AgGaSe2 [R-3m] by MACE-MPA-0 (machine-learned potential) -> volume 21 Å³/atom [measured: AgGaSe2 (I-42d): volume 24.42 Å³/atom (diffraction)]